Y6Al7 (R-3m) was studied in r2SCAN, where its atomic volume equals 22 A^3/atom.

Within r2SCAN, Y3Pd3Ga8 (C2/m) is found to have an atomic volume of 18 A^3/atom.

Within r2SCAN+rVV10, Tb5Br8 (C2/m) is found to have an atomic volume of 30 A^3/atom. When it is measured, the volume is 30.01 Å³/atom (diffraction).

C28H22Cl2N2 (P-1) was studied in r2SCAN+rVV10, where its atomic volume equals 10 A^3/atom.

MnCoPt2 (P4/mmm) was studied in r2SCAN, where its atomic volume equals 14 A^3/atom.

PuOBr2 (Immm) was studied in r2SCAN+rVV10, where its atomic volume equals 28 A^3/atom.

Within r2SCAN, AgCdVO4 (Pnma) is found to have an atomic volume of 13 A^3/atom. As measured, it has a volume of 13.29 Å³/atom (diffraction).

Within r2SCAN, In8Bi (I4/mmm) is found to have an atomic volume of 27 A^3/atom.

Within r2SCAN, RaSr4Ti5O15 (P4/mmm) is found to have an atomic volume of 12 A^3/atom.

La2Pt8B (Amm2) was studied in r2SCAN, where its atomic volume equals 18 A^3/atom.

Within r2SCAN, FeCo5Zn2B2 (P4/mbm) is found to have an atomic volume of 10 A^3/atom.

Within r2SCAN, InHf4N2S (P-6m2) is found to have an atomic volume of 16 A^3/atom.

Within r2SCAN+U, CaAgFeF6 (P42nm) is found to have an atomic volume of 15 A^3/atom.

Mg2PtSn2 (P-1) was studied in r2SCAN, where its atomic volume equals 22 A^3/atom.

Within r2SCAN, VMnAlB2 (Amm2) is found to have an atomic volume of 10 A^3/atom.

Within r2SCAN, YIr2Al2 (P4/nmm) is found to have an atomic volume of 18 A^3/atom.

Ca3BiP (Pmmn) was studied in r2SCAN+rVV10, where its atomic volume equals 29 A^3/atom.

Within r2SCAN, Sc2IrAl3 (R-3m) is found to have an atomic volume of 17 A^3/atom.

Ba5Re3O15F (P63cm) was studied in r2SCAN, where its atomic volume equals 17 A^3/atom.

K3Mg2NpS6 (C2/m) was studied in r2SCAN, where its atomic volume equals 24 A^3/atom.

Sr2CaAu4Al3 (P-4m2) was studied in r2SCAN, where its atomic volume equals 23 A^3/atom.

Sc2MnPd (P4/mmm) was studied in r2SCAN, where its atomic volume equals 18 A^3/atom.

Within r2SCAN, Mn3RhIr12 (P4/mmm) is found to have an atomic volume of 14 A^3/atom.

Pt8Zn2Al (C2/m) was studied in r2SCAN, where its atomic volume equals 15 A^3/atom.

Within r2SCAN+rVV10, K2AgAlAs2 (Ibam) is found to have an atomic volume of 25 A^3/atom.

Within r2SCAN+rVV10, C14H9Cl2N (P-1) is found to have an atomic volume of 11 A^3/atom.

NaLuFeO3 (Cmcm) was studied in r2SCAN+U, where its atomic volume equals 16 A^3/atom.

Ni5PtSn2 (I4/mmm) was studied in r2SCAN, where its atomic volume equals 13 A^3/atom.

Rb5Hg3F12 (P-62m) was studied in r2SCAN, where its atomic volume equals 20 A^3/atom.

Within r2SCAN, V3Ni4Si4 (Immm) is found to have an atomic volume of 12 A^3/atom.

Within r2SCAN, MgH4C4O6 (I222) is found to have an atomic volume of 9 A^3/atom. Experiment gives it a volume of 9.49 Å³/atom (273 K, diffraction).

tantalum pentafluoride (Pnma) was studied in r2SCAN+rVV10, where its atomic volume equals 15 A^3/atom. When TaF5 (C2/m) is measured, the volume is 14.23 Å³/atom (diffraction).